zirconium tungsten silicide (ZrWSi2) (space group Pmmm) / DFT-PBEsol / density of states within about 0.2 eV of the Fermi level: 0.553 states/eV per atom / mean Fermi velocity: 5.434 10⁵ m/s
WReS2Se2 (space group P-6m2), biaxially strained by +2.25% in the (0001) plane, cell otherwise fixed / optB88-vdW / density of states within about 0.2 eV of the Fermi level: 0.649 states/eV per atom / energy relative to the unstrained cell: 11.23 meV/atom / mean in-plane stress, positive in tension: 3.242 GPa
HfZrTa2Si4 (space group Pmmm) / DFT (r2SCAN) / density of states within about 0.2 eV of the Fermi level: 0.409 states/eV per atom
Rb4CuPBr3 (space group P-6m2) / RPBE / density of states within about 0.2 eV of the Fermi level: 0.256 states/eV per atom / largest spin moment on one atom: 0.000 μB
sudburyite (PdSb) (space group P63/mmc), at 4 GPa / SCAN / density of states within about 0.2 eV of the Fermi level: 0.415 states/eV per atom / mean Fermi velocity: 8.097 10⁵ m/s
ordered NbAs0.25P0.75 (space group C2) / DFT-PBE (remark: doubtful) / density of states within about 0.2 eV of the Fermi level: 0.127 states/eV per atom
Na6CSe (space group P-6m2), at the lattice parameters of Na6CTe / DFT-PBEsol / density of states within about 0.2 eV of the Fermi level: 0.249 states/eV per atom
C15 SrAl2 / r²SCAN+SOC / density of states within about 0.2 eV of the Fermi level: 0.454 states/eV per atom
Cu2NF (space group P-4m2) / WC / density of states within about 0.2 eV of the Fermi level: 0.325 states/eV per atom / mean Fermi velocity: 3.512 10⁵ m/s
platinum mercury antimonide (PtHgSb3) (space group I4mm) / r²SCAN+SOC / density of states within about 0.2 eV of the Fermi level: 0.513 states/eV per atom
BaMn2As2 (barium manganese arsenide) (space group I4/mmm) / DFT-PBEsol (remark: doubtful) / density of states within about 0.2 eV of the Fermi level: 0.206 states/eV per atom
HfCoNi2Si4 (space group Pm) / DFT (r2SCAN) / density of states within about 0.2 eV of the Fermi level: 0.475 states/eV per atom
magnesium mercury zinc oxide (Mg2HgZnO4) (space group P4mm), shear strain of +2.4% between the [110] and [001] directions / DFT-PBE (remark: doubtful) / density of states within about 0.2 eV of the Fermi level: 0.034 states/eV per atom
WMoN2 (space group P-6m2), +2% biaxial strain in the (0001) plane / DFT-PBE / density of states within about 0.2 eV of the Fermi level: 0.569 states/eV per atom / mean Fermi velocity: 5.887 10⁵ m/s / energy relative to the unstrained cell: 15.40 meV/atom / mean in-plane stress, positive in tension: 11.85 GPa
HfSi2CGe2 (space group P3m1) / PW91 / density of states within about 0.2 eV of the Fermi level: 0.409 states/eV per atom
Fe4CoPd5 intermetallic (space group P4/mmm) / DFT (LDA) / density of states within about 0.2 eV of the Fermi level: 0.829 states/eV per atom / spin polarisation near the Fermi level: -62.62 % / largest spin moment on one atom: 2.803 μB
Ti2Mo2CN3 (space group Imm2), shear strain of +6.75% between the [001] and [100] directions / WC / density of states within about 0.2 eV of the Fermi level: 0.364 states/eV per atom
titanium tantalum tungsten nitride (TiTaW2N4) (space group P3m1), at 3 gigapascals / DFT (r2SCAN) / density of states within about 0.2 eV of the Fermi level: 0.476 states/eV per atom
ScFeGe (space group P-62m) / DFT (r2SCAN) / density of states within about 0.2 eV of the Fermi level: 0.513 states/eV per atom / spin polarisation near the Fermi level: -18.21 % / largest spin moment on one atom: 2.875 μB; vs experiment: ordered moment = 0.53 μB (hexagonal Fe2P-type, single crystal, for Fe, 4 K, single-crystal neutron diffraction)
TiSSe, two-dimensional crystal, +3% in-plane uniaxial strain perpendicular to the shortest lattice vector, other dimensions fixed / WC / density of states within about 0.2 eV of the Fermi level: 0.225 states/eV per atom
niobium molybdenum nitride (NbMoN2) (space group P-6m2) / DFT-PBE / density of states within about 0.2 eV of the Fermi level: 0.478 states/eV per atom / mean Fermi velocity: 3.773 10⁵ m/s
Ta3MoO6 (space group R3), -0.5% uniaxial strain along [0001] / DFT-PBE / density of states within about 0.2 eV of the Fermi level: 0.537 states/eV per atom
TaNbCo6 (space group P-6m2), -2.4% uniaxial strain along [0001] / PW91 / density of states within about 0.2 eV of the Fermi level: 0.921 states/eV per atom
lutetium telluride (Lu8Te) (space group P-62m), uniaxial [11-20] strain of -3% / r²SCAN+SOC / density of states within about 0.2 eV of the Fermi level: 0.840 states/eV per atom
Mo2Re intermetallic (space group Fmmm) / DFT-PBE / density of states within about 0.2 eV of the Fermi level: 0.878 states/eV per atom / mean Fermi velocity: 6.551 10⁵ m/s
Sn2SSe2Te (space group P3m1) / r²SCAN+D3(BJ)-ATM+SOC / density of states within about 0.2 eV of the Fermi level: 0.443 states/eV per atom
HfMoN2 (space group P-6m2), +0.75% shear strain between [11-20] and [0001] / DFT (r2SCAN) / density of states within about 0.2 eV of the Fermi level: 0.242 states/eV per atom / mean Fermi velocity: 2.394 10⁵ m/s
gamma-TiCu (space group P4/nmm), at 15 gigapascals / WC / density of states within about 0.2 eV of the Fermi level: 0.550 states/eV per atom / mean Fermi velocity: 4.168 10⁵ m/s
CoFe intermetallic (space group Amm2) / DFT-PBEsol / density of states within about 0.2 eV of the Fermi level: 0.887 states/eV per atom / spin polarisation near the Fermi level: -60.75 % / largest spin moment on one atom: 2.722 μB; vs experiment: CoFe (Pm-3m): ordered moment = 2.8 μB (for Fe, ordered alloy, approximate, neutron diffraction and magnetization)
Ti2W5 intermetallic (space group Fmmm), uniaxial [100] strain of -1% / DFT-PBEsol / density of states within about 0.2 eV of the Fermi level: 0.843 states/eV per atom / energy relative to the unstrained cell: 1.667 meV/atom / uniaxial stress, positive in tension: -3.321 GPa
titanium tungsten nitride (Ti4WN5) (space group Immm) / vdW-DF2 / density of states within about 0.2 eV of the Fermi level: 0.526 states/eV per atom
hafnium zirconium copper boride (HfZrCu6B) (space group P4mm) / DFT-PBE / density of states within about 0.2 eV of the Fermi level: 0.787 states/eV per atom